Computed values

Q: What does MS-PBEl give for KCo2Se2 (potassium cobalt selenide) in No. 139 (remark: doubtful: it relaxed to a cell whose proportions differ from the given one's by over 8%)?
A: The net magnetic moment μ is 0.9 μ_B/atom.

Q: What does r²SCAN+D3(BJ) give for HfZrSn2S8 (hafnium zirconium tin sulfide) in No. 10 (shear strain of +4.5% between the [100] and [010] directions)?
A: The computed Eg is 0.4 eV.

Task: estimate the GLLB-SC result for orthorhombic SiSe2 in No. 72 (-3% equibiaxial strain in (001)).
Answer: computed Eg 3.0 eV
Measurements on unstrained SiSe2 (phase not stated) find a band gap of 2.4 eV.

Q: What does MS-B86bl give for K2SrPbI6 in Fm-3m (on the lattice of K2CaPbI6)?
A: The computed Eg is 3.4 eV.

Q: What does DFT (LDA) give for β-Co2P2O7 (↑↑↓ spin order)?
A: The net magnetic moment μ is 0.2 μ_B/atom.

Q: What does optB88-vdW give for Hf3Zr3PtSb2 (hafnium zirconium platinum antimonide) in No. 189 (+2% equibiaxial strain in (0001), other strain components zero)?
A: The DOS near EF (about ±0.2 eV) is 0.629 states/eV per atom.

Task: estimate the DFT-HSE06 result for NbHfSe2Te2 in No. 156.
Answer: DOS near EF (about ±0.2 eV) 0.439 states/eV per atom

Task: estimate the WC result for In2Se (indium selenide) in No. 164.
Answer: cell volume per atom 27 Å3/atom

Q: What does DFT-r2SCAN give for Ca3SiO in No. 74 (-0.5% [010] uniaxial strain)?
A: The energy difference ΔE with respect to the unstrained lattice is 0.250 meV/atom and the σ_uniaxial (tensile > 0) is -0.642 GPa.

Q: What does DFT (LDA) give for AlYO2S in No. 99 (-3.6% equibiaxial strain in (001))?
A: The energy difference ΔE with respect to the unstrained lattice is 41.30 meV/atom and the average in-plane stress (tensile positive) is -13.75 GPa.

Q: What does HSE06+D3(BJ) give for C18H12N2Te2 in No. 5?
A: The computed Eg is 3.0 eV.

Q: What does DFT-HSE06 give for Hg3MgSe2Te2 in No. 35?
A: The computed Eg is 0.7 eV.

Q: What does rev-vdW-DF2 give for InAlS2Se in Cmc21 (-1.5% biaxial strain in the (010) plane)?
A: The CBM effective mass is 0.22 mₑ.

Task: estimate the SevenNet-l3i5 (machine-learned potential) result for Co4Pd3Ni3 intermetallic in No. 156 (-2% [11-20] uniaxial strain).
Answer: cell volume per atom 12 Å3/atom

Q: What does r²SCAN+D3(BJ) give for TiAs2O6F2 in No. 164 (remark: doubtful)?
A: The CBM effective mass is 0.97 mₑ.

Q: What does DFT-HSE06 give for tetragonal TiCaO3 in No. 140 (-0.75% [001] uniaxial strain)?
A: The cell volume per atom is 11 Å3/atom.
In experiments on unstrained TiCaO3 (I4/mcm), the volume is 11.76 Å³/atom (298 K, diffraction).

Q: What does DFT (LDA) give for GaTlSeTe in No. 160?
A: The cell volume per atom is 29 Å3/atom.

Task: estimate the SCAN result for PbTe (lead telluride) in No. 194 (under uniaxial strain of +2% in the [0001] direction, other dimensions fixed).
Answer: energy difference ΔE with respect to the unstrained lattice 2.907 meV/atom and σ_uniaxial (tensile > 0) 1.472 GPa

Q: What does MEAM (force field) give for Co3Ni intermetallic in No. 194 (under uniaxial strain of -2.4% in the [1-100] direction, other dimensions fixed)?
A: The energy difference ΔE with respect to the unstrained lattice is 7.377 meV/atom and the σ_uniaxial (tensile > 0) is -9.214 GPa.

Task: estimate the PET-OMat-S (machine-learned potential) result for MgTiHgGa intermetallic in No. 47.
Answer: VRH shear modulus G 41.89 GPa, VRH Young's modulus 107.2 GPa, Poisson's ratio (Voigt–Reuss–Hill average) 0.279, polycrystalline P-wave velocity 4.178 km s⁻¹, polycrystalline transverse sound velocity 2.312 km s⁻¹ and Debye temperature from elastic constants 291.9 K

Task: estimate the PET-MAD-S 1.6+D3(BJ) (machine-learned potential) result for CsBrF6 in No. 166 (under uniaxial strain of +3% in the [0001] direction, other dimensions fixed).
Answer: energy difference ΔE with respect to the unstrained lattice 1.136 meV/atom and σ_uniaxial (tensile > 0) 0.640 GPa

Q: What does DFT-PBEsol give for Pd9AuSn2 intermetallic in No. 164 (in the unit cell of Ni9AuSn2)?
A: The DOS near EF (about ±0.4 eV) is 0.380 states/eV per atom.

Q: What does r²SCAN+D3(BJ)-ATM give for SrSb4O6Br2 in I4/mmm (+1.5% biaxial strain in the (001) plane)?
A: The energy difference ΔE with respect to the unstrained lattice is 4.721 meV/atom and the average in-plane stress (tensile positive) is 2.788 GPa.

Task: estimate the DFT-PBEsol result for Zn2KBO3F2 in No. 155.
Answer: ΔEf -2.2 eV/atom